Computed values

tetragonal SiWO5 [No. 107] by PET-OMAD-S+D3(BJ) (machine-learned potential) → V/N 14.6 Å3/atom
orthorhombic AgCuO [No. 67], external pressure of 10 GPa by DFT (PBEsol) → V/N 12.4 Å3/atom
tetragonal V6PtPd [No. 123], -1% (001) biaxial strain by MACE-MPA-0 (machine-learned potential) → V/N 13.7 Å3/atom
AlSb by DFT (PBEsol) → V/N 29.3 Å3/atom [lab value: volume = 28.86 Å³/atom (diffraction)]
Na2TaNbO6 [R3], -1% biaxial strain in the (0001) plane by SevenNet-l3i5 (machine-learned potential) → V/N 13.2 Å3/atom
rhombohedral CdSnO3 [No. 155], +1.6% (11-20) biaxial strain by DFT (PBEsol) → V/N 13.2 Å3/atom
NbMo2N3 [P63/mmc] by DFT (r2SCAN) → V/N 10.3 Å3/atom
tetragonal Sn2Si3Ge5 [No. 119], +2.4% (001) biaxial strain by vdW-DF → V/N 27.5 Å3/atom
CdTe, -3% (001) biaxial strain by PW91 → V/N 35.8 Å3/atom [lab value: unstrained CdTe (F-43m): volume = 34.01 Å³/atom (diffraction)]
Sn3SiC4 [P-43m], +0.8% biaxial strain in the (001) plane by DFT-LDA → V/N 14.1 Å3/atom
alpha-Sn by MS2 → V/N 34.6 Å3/atom [lab value: volume = 34.19 Å³/atom (diffraction)]
tetragonal SnFCl [No. 129] by DFT (r2SCAN) → V/N 19.7 Å3/atom [lab value: SnFCl (Pnma): volume = 22.59 Å³/atom (diffraction)]
SnReS2Se2 [P3m1] by PBE+D3(BJ) → V/N 20.9 Å3/atom
PbNbO3 [Pm-3m] by DFT (r2SCAN) → V/N 13.4 Å3/atom
cubic LaAg [No. 221] by DFT (r2SCAN) → V/N 27.7 Å3/atom [lab value: volume = 26.58 Å³/atom (diffraction)]
orthorhombic BaCuF4 [No. 36] by DFT-LDA (remark: doubtful: this method may have relaxed the cell to another structure than the given one) → V/N 13.2 Å3/atom [lab value: volume = 14.46 Å³/atom (diffraction)]
Ta [Fm-3m] by DFT (r2SCAN) → V/N 18.7 Å3/atom [lab value: Ta (P-421m): volume = 18.41 Å³/atom (diffraction)]
cubic LiRuGa2 [No. 225] by DFT (PBE) → V/N 14.0 Å3/atom [lab value: volume = 14.03 Å³/atom (diffraction)]
monoclinic WMoS4 [No. 12] by PET-OMAD-S+D3(BJ) (machine-learned potential) → V/N 16.4 Å3/atom
rhombohedral Ba2NdSbO6 [No. 148], -3.6% uniaxial strain parallel to [0001] by CHGNet 0.3.0 (machine-learned potential) → V/N 16.1 Å3/atom [lab value: unstrained Ba2NdSbO6 (Fm-3m): volume = 15.59 Å³/atom (diffraction)]
rhombohedral Li2I3 [No. 167], external pressure of 2 GPa by DFT (PBEsol) → V/N 26.5 Å3/atom
orthorhombic In2B3N5 [No. 44] by DFT (PBEsol) → V/N 8.9 Å3/atom
trigonal PdCuSnBi [No. 156] by MACE-MPA-0 (machine-learned potential) → V/N 21.3 Å3/atom
cubic CaF2 [No. 225] by MACE-MPA-0 (machine-learned potential) → V/N 14.1 Å3/atom [lab value: volume = 13.58 Å³/atom (diffraction)]
trigonal InGaN2 [No. 156] by DFT-LDA → V/N 13.0 Å3/atom
ScPb2AsO6 [Imm2] by MACE-MPA-0+D3(BJ) (machine-learned potential) (remark: doubtful) → V/N 12.4 Å3/atom
tetragonal HfZr3S8 [No. 121] by MACE-MPA-0 (machine-learned potential) → V/N 21.0 Å3/atom
tetragonal Cd2SSe [No. 123], +1.6% uniaxial strain parallel to [001] by PBEsol+D3 → V/N 21.0 Å3/atom
tetragonal RuNiCu [No. 107] by PET-MAD-S 1.6 (machine-learned potential) → V/N 11.9 Å3/atom
Ti5Nb2N7 [C2/m], C2/m order with 48% unlike pairs by GFN1-xTB (tight binding) → V/N 8.6 Å3/atom
La3YO6 [Cm] by PET-OMat-S (machine-learned potential) → V/N 15.9 Å3/atom
trigonal V2S3Te [No. 156] by PBE+D3(BJ) → V/N 18.1 Å3/atom